Computed values

- α-BeBr2, +1.5% [001] uniaxial strain: PBE+D3(BJ) lattice constant a 5.506 Å, lattice constant b 10.36 Å, lattice constant c 5.581 Å, density 3.523 g/cm³, mean distance to the nearest neighbour 2.193 Å, shortest distance from Br to its first shell of neighbours 2.193 Å [measured: BeBr2 (Ibam): a = 5.569, b = 10.405, c = 5.543 Å (diffraction, on the paper's own axes); unstrained BeBr2 (orthorhombic, Ibam): density 3.465 g/cm³ (298 K)]
- PtNi3Al4 (Pm, monoclinic), +2% [010] uniaxial strain: GGA-PBEsol lattice constant a 5.042 Å, lattice constant b 4.002 Å, lattice constant c 5.288 Å, density 7.774 g/cm³, mean distance to the nearest neighbour 2.434 Å, shortest distance from Al to its first shell of neighbours 2.400 Å
- NbNiSi4 (F222, orthorhombic), 4 GPa: GGA-PBE lattice constant a 4.575 Å, lattice constant b 7.987 Å, lattice constant c 8.893 Å, density 5.395 g/cm³, mean distance to the nearest neighbour 2.581 Å, shortest distance from Si to its first shell of neighbours 2.575 Å
- InGaSc2N4 (R3m), -1.5% biaxial strain in the (0001) plane: GGA-PBE lattice constant a 3.385 Å, lattice constant c 33.88 Å, density 4.898 g/cm³, mean distance to the nearest neighbour 2.051 Å, shortest distance from Ga to its first shell of neighbours 1.948 Å, longest distance from Ga to its first shell of neighbours 2.050 Å
- AgCuPdSn (R3m), at 3 GPa: r²SCAN lattice constant a 4.476 Å, lattice constant c 22.03 Å, density 10.33 g/cm³, mean distance to the nearest neighbour 2.647 Å, shortest distance from Ag to its first shell of neighbours 2.594 Å, longest distance from Ag to its first shell of neighbours 3.370 Å
- 1T-HfSe2, biaxial ε∥ = -1.6%, (0001) plane: PBE+D3(BJ) lattice constant a 3.656 Å, lattice constant c 6.114 Å, density 7.894 g/cm³, mean distance to the nearest neighbour 2.654 Å, shortest distance from Hf to its first shell of neighbours 2.654 Å, longest distance from Hf to its first shell of neighbours 2.654 Å [measured: unstrained HfSe2 (P-3m1): density 7.46 g/cm³; unstrained HfSe2 (hexagonal, P-3m1): a = 3.75 Å]
- YScIn2N4 (R-3m, rhombohedral): GGA-PBEsol lattice constant a 3.314 Å, lattice constant c 63.80 Å, density 6.886 g/cm³, mean distance to the nearest neighbour 2.314 Å
- anatase TiO2 (I41/amd), +2% uniaxial strain along [001]: LDA lattice constant a 3.726 Å, lattice constant c 9.656 Å, density 3.958 g/cm³, mean distance to the nearest neighbour 1.912 Å, shortest distance from Ti to its first shell of neighbours 1.912 Å, longest distance from Ti to its first shell of neighbours 1.985 Å [measured: unstrained TiO2 (anatase, I41/amd): a = 3.79, c = 9.51 Å, density 3.9 g/cm³ (specific gravity)]
- Cd2Zn3SeTe4 (R3m, rhombohedral), -1.6% [1-100] uniaxial strain: GGA-PBEsol lattice constant a 4.305 Å, lattice constant c 53.67 Å, density 5.778 g/cm³, mean distance to the nearest neighbour 2.627 Å, shortest distance from Zn to its first shell of neighbours 2.620 Å, longest distance from Zn to its first shell of neighbours 2.646 Å
- HfZr2TiS8 (P-4m2, tetragonal): GGA-PBE lattice constant a 4.360 Å, lattice constant c 12.69 Å, density 4.579 g/cm³, mean distance to the nearest neighbour 2.517 Å
- HfTi3O8 (Cmmm, orthorhombic): GGA-PBEsol lattice constant a 6.551 Å, lattice constant b 6.592 Å, lattice constant c 6.026 Å, density 5.744 g/cm³, mean distance to the nearest neighbour 1.959 Å, shortest distance from O to its first shell of neighbours 1.938 Å
- Na2Fe2F7 (Imm2, orthorhombic): PBE+U lattice constant a 7.334 Å, lattice constant b 10.67 Å, lattice constant c 7.668 Å